| compound | space group | system | functional | result | experiment |
|---|---|---|---|---|---|
| hexagonal-diamond Ge | P6₃/mmc | (11-20)-oriented surface, 12.0 Å film, hydrogen-capped | HSE06 | electron affinity 3.26 eV | - |
| HfSn₂Te₃S₂Se | - | 2D slab | r2SCAN | work function 5.63 eV | - |
| wurtzite ZnO | P63mc | (10-10) surface, 8.4 Å film | PBE | ionization energy 5.91 eV | ionisation energy = 7.82 eV ((10-10) face) |
| Mg2Cd3SeTe4 | Cm | - | SevenNet-l3i5 (machine-learned potential) | shear modulus (Hill average) 12.37 GPa; Young's modulus (Hill average) 33.21 GPa; Poisson's ratio (Hill average) 0.342; longitudinal speed of sound in a polycrystal 3.293 km/s; transverse speed of sound in a polycrystal 1.615 km/s; elastic Debye temperature 166.5 K | - |